Simulation summary

DFT (PBEsol) run on Ti2N2S (Cmc2_1), [001] axis strained uniaxially by +1% finished: strain energy per atom = 0.398 meV per atom, stress along the uniaxial loading direction (positive for tension) = 0.732 GPa
evGW@r2SCAN run on Y2TeO6 (I-42m) finished: calculated smallest direct gap = 5.874 eV
HSE06+D3 run on C13H9BrN2O2Te (P21/c) finished: calculated smallest direct gap = 2.251 eV
r2SCAN meta-GGA run on V7Ir (Im-3m) finished: ρ = 8.615 g/cm3, ⟨dNN⟩ = 2.580 Å, a-axis length = 5.959 Å, mean Ir-site bond distance (CN = 8) = 2.580 Å
r2SCAN meta-GGA run on Pd8AuGe2 (C2/m), biaxial ε∥ = +1.5%, (001) plane finished: density of electronic states g(E) within roughly 0.4 eV on either side of the Fermi level = 0.438 states/eV per atom, strain energy per atom = 3.756 meV per atom, mean in-plane stress σ∥ (positive = tensile) = 2.511 GPa
DFT (PBEsol) run on FeRh2In (P4/mmm), spin spiral with a rotation angle of 120° finished: density of electronic states g(E) within roughly 0.4 eV on either side of the Fermi level = 0.860 states/eV per atom, maximum local spin moment = 3.189 μB, energy relative to the FM-initialized state = -44.27 meV per Fe atom
DFT (PBEsol) run on BaCdCu2P2 (P-3m1) finished: heat of formation = -0.43 eV per atom
DFT-LDA run on C5H10N2Te2 (C2/c), external pressure of 2 GPa finished: calculated band gap Eg = 1.18 eV
PET-OMat-S (machine-learned potential) run on ordered HgS0.5Te0.5 (Pmc2_1) finished: K0 = 41 GPa
DFT-LDA run on Li8SnPbO8 (Amm2), keeping the Li8SnGeO8 lattice finished: electron band mass = 0.56 m0
r2SCAN meta-GGA run on Zr2NbSb (Ama2) finished: heat of formation = -0.39 eV per atom
MACE-MPA-0 (machine-learned potential) run on TaPt2Ni (I-4m2) finished: volume = 14.9 Å³ per atom
r2SCAN+D3(BJ) run on As2SSe2 (R-3m), external pressure of 2 GPa finished: a-axis length = 3.682 Å, c = 26.83 Å, ρ = 5.374 g/cm3, ⟨dNN⟩ = 2.603 Å, shortest As–neighbor distance in the first coordination shell = 2.586 Å, largest As–ligand distance in the first coordination shell = 2.670 Å
SevenNet-0 (machine-learned potential) run on LaCu2BiO2Te2 (Cmm2), chemically ordered, Cmm2 finished: volume = 20.5 Å³ per atom
rVV10 run on C4H8N10O8 (P-1), biaxial ε∥ = -0.8%, (010) plane finished: volume = 9.6 Å³ per atom [experiment: unstrained C4H8N10O8 (P-1): volume = 9.79 Å³/atom (296 K, diffraction)]
r2SCAN meta-GGA run on Sr4Pt3P (Pmm2) finished: Debye characteristic temperature from elastic data = 206.8 K
EAM (force field) run on FeCoNi14 (Amm2) finished: lowest optical-branch frequency at the BZ center (negative for an imaginary mode) = 92.84 1/cm
DFT-LDA run on CuAgZnBr4 (P1), 67% unlike-species pairs, P1 ordering (remark: doubtful) finished: directional harmonic mean hole mass ⟨1/mh*⟩⁻¹ = 1.488 m0
MACE-MPA-0 (machine-learned potential) run on Cu3AgCd2Si2O4Te4 (C2) (remark: doubtful: it relaxed to a cell whose proportions differ from the given one's by over 8%) finished: volume = 25.7 Å³ per atom
HSE06 hybrid DFT run on strontium aluminum niobate (Sr2AlNbO6) (P4/mmm), 67% unlike-species pairs, P4/mmm ordering finished: volume = 11.9 Å³ per atom
revTPSS run on Cu2GaAlO4 (P-3m1), biaxial ε∥ = -0.8%, (0001) plane (remark: doubtful) finished: directional harmonic mean hole mass ⟨1/mh*⟩⁻¹ = 2.568 m0
DFT (PBEsol) run on ordered Y2S0.5Te2.5 (C2/m) finished: density of electronic states g(E) within roughly 0.2 eV on either side of the Fermi level = 0.206 states/eV per atom
r2SCAN meta-GGA run on ordered In1.5Ga2.5C3 (Pm) finished: density of electronic states g(E) within roughly 0.4 eV on either side of the Fermi level = 0.064 states/eV per atom
HSE06+D3(BJ) run on 2H-niobium(IV) selenide (P6_3/mmc), [11-20] axis strained uniaxially by +1% finished: density of electronic states g(E) within roughly 0.2 eV on either side of the Fermi level = 0.737 states/eV per atom, strain energy per atom = 0.684 meV per atom, stress along the uniaxial loading direction (positive for tension) = 1.314 GPa